DFT results

trititanium pentoxide, (001)-oriented slab, approximately 10 Å thick, with W on the outermost Ti sites by LDA → work function 4.8 eV
(010)-oriented CuAl3 surface (C2/m), 7.0 Å thin film by PBEsol → surface energy 1.2 J/m2
nickel disilicide (Fm-3m), neutral Si antisite on the Ni site (Si_Ni), 24-atom host supercell by LDA → mean outward shift of the defect site's first shell of neighbours 0.078 Å, largest shift of a host atom 0.078 Å
Se5S4 (P1) by PBE+D3 (remark: doubtful) → hole mass (harmonic mean over directions) 0.387 m_e
TiNiSi2 (Pmn21) by LDA → density of states within about 0.2 eV of the Fermi level 0.347 states/eV per atom
(001)-oriented yttrium monophosphide surface (Fm-3m), 16.8 Å thin film by PET-OMat-S (machine-learned potential) → surface energy 0.7 J/m2
Li2CdZnP2 (R3m), (11-20) surface, 6.3 Å film by PBE → mean distance to the nearest neighbour 2.484 Å, distance between the film's outermost nuclei 4.583 Å, shortest distance between two atoms 2.381 Å
Li2Fe2CS (P4mm) by PBEsol (remark: doubtful) → density of states within about 0.4 eV of the Fermi level 0.471 states/eV per atom
WMoSSe3 (Pmn21), 2D sheet, N = 3 layers by PBE+D3(BJ) (remark: doubtful) → mean electron mass 0.74 m_e
LiAuAsCl (Pmmn) by PBEsol → volume 20 Å³/atom
(10-10)-oriented aluminum nitride surface, 10.8 Å thin film by LDA → electron affinity 3.1 eV; vs experiment: AlN (wurtzite, P63mc): electron affinity = 1.9 eV (298 K)
TaNb3O8 (Cmmm) by r2SCAN → density of states within about 0.4 eV of the Fermi level 0.343 states/eV per atom
Pt2Si3 (P63/mmc) by PBEsol → lattice constant a 3.904 Å, lattice constant c 11.97 Å, density 9.970 g/cm³, mean distance to the nearest neighbour 2.455 Å, shortest distance between two atoms 2.412 Å; vs experiment: Pt2Si3 (P63/mmc): a = 3.841, c = 11.924 Å (film, X-ray diffraction)
fluorite thoria, H substitutional on O (H_O), 1 out of 16 by PBEsol → substitution energy 6.1 eV
(100)-oriented TaV surface (P21/m), 8.3 Å thin film by RPBE (remark: doubtful: it includes the strain energy of another functional's geometry) → surface energy 2.6 J/m2
GeSiO4 (Cmmm), Sb substitutional on Si (Sb_Si), 1 out of 4 by PBE (remark: doubtful) → substitution energy 5.8 eV
(11-20)-oriented Zn4SSeTe2 surface (P3m1), 4.1 Å thin film by SevenNet-l3i5 (machine-learned potential) → surface energy 0.1 J/m2
SnSiO4 (I41/amd), (110) surface, 4.6 Å film by PET-OMAD-S (machine-learned potential) → surface energy 1.2 J/m2
SnHfO3 (R-3), 2D sheet, N = 2 layers by HSE06@PBE → electron affinity 2.2 eV
LiBC5, (010)-oriented slab, t_film ≈ 12 Å, surface ∥ parent {10-10}_hex by LDA → electron affinity 5.2 eV
C54 TiSi2 (Fddd) by PBE → lattice constant a 4.806 Å, lattice constant b 8.267 Å, lattice constant c 8.557 Å; vs experiment: a = 4.8, b = 8.268, c = 8.552 Å (diffraction, on the paper's own axes)
La2ScInO6 (P21/c) by PBEsol (remark: without LO-TO splitting) → top optical phonon 628 cm-1
TiNbRuMo (F-43m) by PBEsol → lattice constant a 6.241 Å
Si2N2O (Cmc21), Ga substituting for Si, 8.33% Ga by LDA (remark: doubtful) → net spin moment of the cell 0.000 μB, largest spin moment on one atom 0.000 μB